Simulation summary

In the lab, Co (Fm-3m) shows a volume of 11.13 Å³/atom (291 K, diffraction). PBE gives Co (space group I4/mmm) an average volume per atom of 11.1 Å^3/atom.
PBEsol gives Zr2Si3C5 (space group R3m) an average volume per atom of 12.6 Å^3/atom.
r2SCAN+rVV10 predicts that NiNbS4 (space group P-6m2) (biaxial ε∥ = -1.2%, (0001) plane) has an average volume per atom of 17.9 Å^3/atom.
When unstrained RuBr3 (P63/mcm) is measured, the volume is 26.69 Å³/atom (293 K, diffraction). LDA predicts that RuBr3 (space group P63/mcm) (biaxial ε∥ = -1.2%, (0001) plane) has an average volume per atom of 22.7 Å^3/atom.
optB88-vdW gives Cd4SSe2Te (space group Pmm2) an average volume per atom of 30.2 Å^3/atom.
rev-vdW-DF2 gives AlBN2 (space group C2/m) an average volume per atom of 10.9 Å^3/atom.
r2SCAN gives Ti2PdNiSi4 (space group Pm) (4.5 GPa) an average volume per atom of 13.7 Å^3/atom.
PET-MAD-S 1.6+D3(BJ) (machine-learned potential) predicts that Si3As4 (space group P31c) has an average volume per atom of 22.8 Å^3/atom.
MACE-MPA-0 (machine-learned potential) predicts that Ge2Sb2Te5 (space group Cm) (uniaxially strained by +2% along [001]) has an average volume per atom of 32.8 Å^3/atom.
SevenNet-l3i5 (machine-learned potential) predicts that LaYCo2O6 (space group P-3m1) (remark: not the ground state) has an average volume per atom of 13.6 Å^3/atom.
When PdTe2 (P-3m1) is measured, the volume is 23.90 Å³/atom (113 K, diffraction). PET-OMat-S (machine-learned potential) gives PdTe2 (space group Pa-3) an average volume per atom of 24.9 Å^3/atom.
Experimentally, YAu2In (Fm-3m) has a volume of 20.47 Å³/atom (diffraction). PBEsol predicts that Heusler YAu2In (space group Fm-3m) has an average volume per atom of 20.3 Å^3/atom.